DFT results

Calculations on Mn2CoNi [P4/mmm] with r²SCAN yield a magnetization M of 2.27 μB per atom.

Calculations on FeNiB [Cm] with MACE-MPA-0 (machine-learned potential) yield a cell volume per atom of 8.9 Å³/atom.

Calculations on TaNb [P4/nmm] (ε_biax = -3% in the (001) plane) with revPBE yield an electronic DOS in a window of about ±0.2 eV centered on the Fermi energy of 1.401 states/eV per atom.

With GGA-PBEsol, we obtain for 14H-SiC [P3m1] (+3% biaxial strain in the (10-10) plane) a CBM effective mass of 0.45 m₀. As measured, unstrained SiC (phase not stated) has an electron mass of 0.6 m_e (mean value).

With GGA-PBEsol, we obtain for Ag2Cu3NiSn2 [Amm2] (+2% biaxial strain in (001), no Poisson relaxation) (remark: doubtful) an E_strained − E_unstrained of 9.524 meV/atom.

Calculations on Sn5SSe5Te4 [P3m1] with r²SCAN+rVV10 yield a theoretical E_gap of 0.00 eV.

Calculations on SiP2O7 (silicon diphosphate) [P2_1/c] with GGA-PBEsol yield a calculated density of 3.539 g/cc, an average nearest-neighbour interatomic distance of 1.548 Å, a lattice constant a of 4.318 Å, a cell parameter along the b axis of 7.168 Å, a unit cell dimension c of 6.307 Å and a conventional unit cell angle β of 103.8 °. As measured, it has a density of 3.046 g/cm³ (AIII, monoclinic, single crystal, X-ray density, X-ray diffraction).

With GGA-PBEsol, we obtain for BeGeP2 [I-42d] a min. optical phonon freq. at Γ (imag. as negative) of 131.1 1/cm.

With PW91, we obtain for VAg3 [Pm-3m] (uniaxially strained by +1% along [111]) an electronic DOS in a window of about ±0.2 eV centered on the Fermi energy of 0.708 states/eV per atom, an average Fermi velocity of 3.343 10⁵ m/s, a spin polarisation of the electronic states near the Fermi level of 33.24 % and a maximum local spin moment of 2.624 μ_B.

Calculations on Mn2NiS2Se [P3m1] (ε_biax = +2% in the (11-20) plane) with GGA-PBEsol yield a magnetization M of 1.25 μB per atom.

Calculations on rock-salt SrTe [Fm-3m] (+2% uniaxial strain along [111], other dimensions held) with GW (G0W0@PBE) yield a theoretical E_gap of 2.93 eV. When unstrained SrTe (Fm-3m) is measured, the smallest direct gap is 3.6 eV (optical spectroscopy).

With LDA, we obtain for Au2Ga2SSe3 [P3m1] (at the lattice parameters of In2Ga2SSe3) a theoretical E_gap of 0.00 eV.

Calculations on MgCd3Se4 [Amm2] (+3% uniaxial deformation along [100], cell otherwise fixed) with revPBE yield a CBM effective mass of 0.09 m₀.

Calculations on otavite (cadmium(II) carbonate) [R-3c] (ε_biax = +1.5% in the (0001) plane) with GGA-PBEsol yield a CBM effective mass of 0.55 m₀.

Calculations on HfZrN [Pm] with r²SCAN (remark: doubtful) yield a shortest Hf nearest-neighbour distance of 2.214 Å.

Calculations on NbMnC [Pnc2] (uniaxially strained by +3.6% along [001]) with SevenNet-0 (machine-learned potential) yield an E_strained − E_unstrained of 5.141 meV/atom and a uniaxial stress (+ tensile, − compressive) of 4.038 GPa.